{"formula": "NaAlGeO4", "sg": "I-4", "xc": "DFT-r2SCAN", "V/N [Å^3/atom]": 14}
{"formula": "SrZn3O4 (strontium zinc oxide)", "sg": "P63mc", "xc": "DFT-r2SCAN", "V/N [Å^3/atom]": 14}
{"formula": "ZnNa2GeS4", "sg": "C2", "xc": "DFT-PBEsol", "V/N [Å^3/atom]": 22}
{"formula": "CaNiF6 (calcium nickel fluoride)", "sg": "R-3", "xc": "r2SCAN+U", "V/N [Å^3/atom]": 11}
{"formula": "CaPdGa2", "sg": "Cmcm", "xc": "DFT-r2SCAN", "V/N [Å^3/atom]": 19}
{"formula": "6R-lead iodide", "xc": "r2SCAN+rVV10", "V/N [Å^3/atom]": 43, "experiment": "volume 41.84 Å³/atom (diffraction)"}
{"formula": "ZrGeAs", "sg": "P4/nmm", "xc": "DFT-PBEsol", "V/N [Å^3/atom]": 18}
{"formula": "NaGe2N3", "sg": "Cmc21", "xc": "DFT-HSE06", "V/N [Å^3/atom]": 12}
{"formula": "AsTe3", "sg": "R-3m", "xc": "optB86b-vdW", "V/N [Å^3/atom]": 30}
{"formula": "Zr-Zn-Ga compound Zr2Zn3Ga3", "sg": "Fmmm", "xc": "DFT-r2SCAN", "V/N [Å^3/atom]": 16}
{"formula": "NbTeSe", "sg": "P3m1", "xc": "r2SCAN+rVV10", "V/N [Å^3/atom]": 24}
{"formula": "GaGeSbO6", "sg": "P312", "xc": "DFT-HSE06", "V/N [Å^3/atom]": 10}
{"formula": "AgF (silver fluoride)", "sg": "Cmcm", "xc": "DFT-r2SCAN", "V/N [Å^3/atom]": 14, "experiment": "AgF (Fm-3m): volume 14.89 Å³/atom (diffraction)"}
{"formula": "KPd2Se3 (potassium palladium selenide)", "sg": "R-3m", "xc": "r2SCAN+rVV10", "V/N [Å^3/atom]": 25}
{"formula": "Li5I2Br3", "sg": "I4/mmm", "xc": "r2SCAN+D4", "V/N [Å^3/atom]": 23}
{"formula": "TaO2F (tantalum dioxyfluoride)", "sg": "P-4m2", "xc": "DFT-HSE06", "V/N [Å^3/atom]": 15}